hauerite (MnS2) in Pa-3; HSE06 hybrid DFT; formation energy -0.8 eV/atom [experiment: formation enthalpy = -223.8 kJ/mol (hauerite, 298 K)]
monoclinic GeIn2Na2Se6 in Cc, monoclinic; r2SCAN meta-GGA; formation energy -0.8 eV/atom
hexagonal rhenium diboride; PBE+D3; formation energy -0.5 eV/atom
tetragonal ADA (NH6AsO4) in I-42d, tetragonal; r²SCAN0; formation energy -0.9 eV/atom [experiment: formation enthalpy = -251.47 kcal/mol (298 K)]
orthorhombic Ag8GeS6 in Pna21, orthorhombic; r²SCANh; formation energy -0.3 eV/atom [experiment: formation enthalpy = -310 kJ/mol (298 K, EMF)]
monoclinic bis-boronic acid (H4B2O4) in P21/c, monoclinic; RPBE (remark: it relaxed far from the starting structure); formation energy -1.3 eV/atom [experiment: H4B2O4 (phase not stated): formation enthalpy = -335.6 kcal/mol, or -1.455 eV/atom (single crystal, 298 K, reaction calorimetry)]
orthorhombic H4Mg10O18Si3 in Pnn2, orthorhombic; r2SCAN meta-GGA; formation energy -2.7 eV/atom [experiment: H4Mg10O18Si3 (superhydrous B, Pnnm): formation enthalpy = -9328 kJ/mol (298 K, drop-solution calorimetry)]
cubic ytterbium dialuminide (YbAl2) in Fd-3m, cubic; PBE0; formation energy -0.4 eV/atom
cubic GdPd3 in Pm-3m, cubic; r²SCAN+D4; formation energy -0.9 eV/atom [experiment: formation enthalpy = -319 kJ/mol (powder, direct synthesis calorimetry)]
orthorhombic LaNi in Cmcm, orthorhombic; rev-vdW-DF2; formation energy -0.4 eV/atom [experiment: formation enthalpy = -49.6 kJ/mol (298 K, high temperature calorimetry)]
hexagonal CRe2 in P63/mmc, hexagonal; r²SCAN, corrected for spin-orbit coupling; formation energy -0.1 eV/atom
C40 tantalum disilicide; r²SCAN+D4; formation energy -0.5 eV/atom [experiment: formation enthalpy = -28 kcal/mol (298 K)]